Compound	Space group	experimental value	Method	Result
La2Te3O12	No. 14	-	hybrid DFT (HSE06)	calculated smallest valence-to-conduction band separation at the same k-point 3.38 eV; density 5.91 g/cm3
La3Mg3HfNbO12	Ia-3	-	hybrid DFT (HSE06)	calculated smallest valence-to-conduction band separation at the same k-point 5.37 eV
Mg2Mn3O8	No. 212	-	hybrid DFT (HSE06)	calculated smallest valence-to-conduction band separation at the same k-point 3.69 eV; density 4.11 g/cm3; energy above the lowest-energy combination of other phases 45 meV/atom
Cs8Pb7SnO12	No. 1	-	hybrid DFT (HSE06)	calculated smallest valence-to-conduction band separation at the same k-point 2.86 eV; calculated fundamental gap including spin–orbit effects 2.81 eV; density 4.88 g/cm3; energy above the lowest-energy combination of other phases 43 meV/atom
Cu10MnPd(PO4)4	No. 1	-	hybrid DFT (HSE06)	calculated smallest valence-to-conduction band separation at the same k-point 1.39 eV
Mg2GeSeBrCl3	No. 164	-	hybrid DFT (HSE06)	calculated smallest valence-to-conduction band separation at the same k-point 3.17 eV; calculated fundamental gap including spin–orbit effects 2.83 eV
CaSi2O5	No. 62	-	hybrid DFT (HSE06)	calculated smallest valence-to-conduction band separation at the same k-point 6.65 eV
Ca2PdSe	No. 166	-	r2SCANh	calculated smallest valence-to-conduction band separation at the same k-point 0.80 eV; calculated fundamental gap including spin–orbit effects 0.79 eV; density 4.28 g/cm3; energy above the lowest-energy combination of other phases 160 meV/atom
BaMo2O5F4	P21	-	HSE06+D3	calculated smallest valence-to-conduction band separation at the same k-point 4.11 eV; calculated fundamental gap including spin–orbit effects 3.76 eV; density 4.56 g/cm3; energy above the lowest-energy combination of other phases 38 meV/atom
Ba2TiSnO6	No. 225	-	hybrid DFT (HSE06)	calculated smallest valence-to-conduction band separation at the same k-point 4.53 eV; calculated fundamental gap including spin–orbit effects 4.48 eV
Li3SiSe4	No. 2	-	hybrid DFT (HSE06)	calculated smallest valence-to-conduction band separation at the same k-point 3.11 eV; calculated fundamental gap including spin–orbit effects 2.96 eV
Y3BiO6	No. 206	-	hybrid DFT (HSE06)	calculated smallest valence-to-conduction band separation at the same k-point 3.53 eV; calculated fundamental gap including spin–orbit effects 3.24 eV
Lu2Si2O7	No. 227	Lu2Si2O7 (C2/m): optical gap = 7.15 eV (10 K, exciton peak in synchrotron VUV luminescence excitation); Lu2Si2O7 (thortveitite type, monoclinic, C2/m): density = 6.23 g/cm³	hybrid DFT (HSE06)	calculated smallest valence-to-conduction band separation at the same k-point 7.16 eV; calculated fundamental gap including spin–orbit effects 6.98 eV; density 8.00 g/cm3; energy above the lowest-energy combination of other phases 145 meV/atom
VMoO5	No. 62	VMoO5 (P4/n): band gap = 1.6 eV (photoacoustic spectroscopy)	r2SCANh	calculated smallest valence-to-conduction band separation at the same k-point 1.61 eV; density 4.08 g/cm3; energy above the lowest-energy combination of other phases 52 meV/atom
CaMg4O5	No. 12	-	hybrid DFT (HSE06)	calculated smallest valence-to-conduction band separation at the same k-point 6.08 eV
Li3TaO4	I-43m	Li3TaO4 (alloy, Fm-3m): smallest direct gap = 4.95 eV (diffuse reflectance)	hybrid DFT (HSE06)	calculated smallest valence-to-conduction band separation at the same k-point 6.08 eV